Computed values

When HgZnSTe [R3m] is calculated with mTASK (remark: doubtful: the gap is so narrow that the bands may be crossed or inverted), the calculated direct band gap is 0.046 eV. When tetragonal Pb$_4$S$_3$Se$_2$Zn [I4mm, no. 107] is calculated with DFT-HSE06, the calculated direct band gap is 1.484 eV. We ran DD-PBE0 on Cd2STe [Pmn21] (at 1.5 GPa) and found that its calculated direct band gap is 1.340 eV. When Ge3Si [P3m1] is calculated with HSE12+SOC, the calculated direct band gap is 0.874 eV. When cubic ordered Sc$_{0.75}$Al$_{0.25}$N [Pm-3m, no. 221] is calculated with GW (G0W0 from HSE06), the calculated direct band gap is 1.785 eV. We ran HSE12 on tetragonal InN$_6$Sc$_2$Y$_3$ [P4/mmm, no. 123] and found that its calculated direct band gap is 1.563 eV, its Voigt–Reuss–Hill shear modulus is 135.9 GPa, its VRH-averaged elastic modulus E is 328.4 GPa, its elastic stiffness c11 is 377.4 GPa, its elastic stiffness c12 is 79.64 GPa and its elastic stiffness c13 is 105.7 GPa. When rhombohedral As$_3$Ga$_4$InP$_2$ [R3m, no. 160] is calculated with HLE17, the calculated direct band gap is 0.725 eV. When rhombohedral Ca$_2$CdO$_6$S [R-3, no. 148] is calculated with DFT-PBEsol, the calculated direct band gap is 2.447 eV. We ran DFT-PBEsol on monoclinic HgMg$_4$O$_6$Zn [C2/m, no. 12] and found that its calculated direct band gap is 1.493 eV. We ran PBEsol+D3(BJ) on tetragonal Al$_2$B$_3$N$_5$ [I-4m2, no. 119] (under 2.5 GPa pressure) and found that its calculated direct band gap is 3.183 eV. We ran DD-RSH-CAM on rhombohedral gallium(II) sulfide [R-3m, no. 166] (+0.75% shear, axes [11-20] and [0001]) and found that its calculated direct band gap is 3.102 eV. In the lab, GaS (3-layer polytype, R-3m) shows a band gap of 2.55 eV (film, room-temperature photoluminescence). We ran DFT-HSE06 on triclinic Ag$_2$CdGeS$_2$Se$_2$ [P1, no. 1] and found that its calculated direct band gap is 1.536 eV. When InAl2PAs2 [Imm2] (at 4 GPa) is calculated with DFT-PBEsol, the calculated direct band gap is 1.700 eV. We ran evGW0@PBEsol on tetragonal lanthanum niobate [I4$_1$/a, no. 88] (-3% axial strain in the [001] direction) and found that its calculated direct band gap is 6.437 eV. Experimentally, LaNbO4 (C2/c) has an optical gap of 4.35 eV (from a fit that allows for excitons, at an unstated temperature, by diffuse reflectance, on a powder). When Mg2Hg3Zn3S8 [P3m1] is calculated with B1WC, the calculated direct band gap is 1.396 eV. When orthorhombic gallium monoxide [Imm2, no. 44] (-0.5% axial strain in the [010] direction) is calculated with DFT (LDA), the calculated direct band gap is 1.556 eV. We ran DFT-HSE06 on cubic lead diselenide [Pa-3, no. 205] and found that its calculated direct band gap is 1.304 eV. We ran DFT-HSE06 on WOCl4 [I4] (-1% biaxial strain in the (001) plane) and found that its calculated direct band gap is 2.615 eV. We ran DFT-PBEsol on monoclinic NOV [P2$_1$/c, no. 14] (lattice parameters set to NbNO values) (remark: doubtful: the gap is so narrow that the bands may be crossed or inverted) and found that its calculated direct band gap is 0.292 eV. We ran HSEsol on rhombohedral ordered Ga$_{0.75}$Al$_{0.25}$P [R3m, no. 160] (uniaxial strain ∥ [0001]: -2.4%, transverse dimensions constant) and found that its calculated direct band gap is 2.308 eV. When tetragonal AgF$_8$LaSr$_2$ [I4/mmm, no. 139] is calculated with DFT-PBEsol, the calculated direct band gap is 3.443 eV. We ran DD-r2SCANH+SOC on GaVO4 [P2/c] and found that its calculated direct band gap is 3.104 eV. When In2O3 [Pbcn] (+1.5% biaxial strain in the (010) plane) is calculated with optB88-vdW, the calculated direct band gap is 0.964 eV. Experiment gives unstrained In2O3 (cubic, Ia-3) a band gap of 2.8 eV (direct). We ran RS-DDH on GaAl2Sb3 [P3m1] (at 2 GPa) and found that its calculated direct band gap is 1.096 eV. We ran GW (G0W0 from HSE06) on Sn2HfSiO6 [R3] (-3% biaxial strain in the (0001) plane, other dimensions held) and found that its calculated direct band gap is 4.702 eV. When B4P2AsSb [P-4m2] (-3% uniaxial strain along [001]) is calculated with DFT-r2SCAN, the calculated direct band gap is 0.776 eV. When trigonal CsF$_6$KZr [P312, no. 149] ((10-10) in-plane biaxial strain of -1.5%) is calculated with LAK, the calculated direct band gap is 7.241 eV. When tetragonal Al$_2$InN$_4$Sc [P-4m2, no. 115] (under 2.5 GPa pressure) is calculated with DD-r2SCANH, the calculated direct band gap is 3.741 eV. When tetragonal N$_4$Sr$_2$TiZr [P4mm, no. 99] (lattice parameters set to Ba$_2$ZrTiN$_4$ values) is calculated with HSE03, the calculated direct band gap is 1.836 eV. When 4H-zinc sulfide (+2.4% axial strain in the [11-20] direction) is calculated with DFT-HSE06, the calculated direct band gap is 3.337 eV. Measurements on unstrained ZnS (4H, P63mc) find a band gap of 3.85 eV. We ran WC on rhombohedral ordered Ba$_{0.5}$Sr$_{0.5}$Te [R3m, no. 160] and found that its calculated direct band gap is 2.038 eV. When trigonal GaIn$_2$N$_3$ [P-3m1, no. 164] (+0.75% axial strain in the [0001] direction) is calculated with PBEsol0, the calculated direct band gap is 2.258 eV.